DFT results

Cs2Li3CrTe4 (Ibam) / r²SCAN / net magnetic moment μ 0.30 μ_B/atom
LuS2Tl (P6_3/mmc, #194) / r2SCAN+rVV10 / net magnetic moment μ 0.00 μ_B/atom
ClO3Rb (R3m, #160) / PBE / net magnetic moment μ 0.00 μ_B/atom
Cl4Co3S (I2_12_12_1, #24) / r2SCAN+U / net magnetic moment μ 0.00 μ_B/atom
C3Ta3W (R-3m, #166) / r²SCAN / net magnetic moment μ 0.00 μ_B/atom
Tc3Th4U3 (P6_3mc, #186) / r²SCAN (remark: the magnetic order is undecided) / net magnetic moment μ 0.00 μ_B/atom
B2K3O12Ta3 (P-62m, #189) / r2SCAN+rVV10 / net magnetic moment μ 0.00 μ_B/atom
Al5BC3Mo (P3m1, #156) / r²SCAN / net magnetic moment μ 0.00 μ_B/atom
H3Mn2O4 (C2/m, #12) / r2SCAN+U+rVV10 (remark: the magnetic order is undecided) / net magnetic moment μ 0.00 μ_B/atom
BeN6 (I-42d, #122) / r²SCAN / net magnetic moment μ 0.00 μ_B/atom
As2O (Pmmn, #59) / r2SCAN+rVV10 / net magnetic moment μ 0.00 μ_B/atom
Cs2F6Hf (Fm-3m, #225) / HSE06 / net magnetic moment μ 0.00 μ_B/atom
Ac2CoNpO7 (Imma, #74) / r²SCAN / net magnetic moment μ 0.00 μ_B/atom
AgCrSe2 (Fd-3m, #227) / r²SCAN / net magnetic moment μ 0.75 μ_B/atom; vs experiment: AgCrSe2 (hexagonal delafossite-type, polar R3m): saturation moment per atom = 0.7 μB (single crystal, in a saturating field, pulsed-field magnetization)
NaSr2IO6 (P21/c) / PBE / net magnetic moment μ 0.00 μ_B/atom
Ca2FeHg2O5 (R-3m, #166) / r2SCAN+U / net magnetic moment μ 0.00 μ_B/atom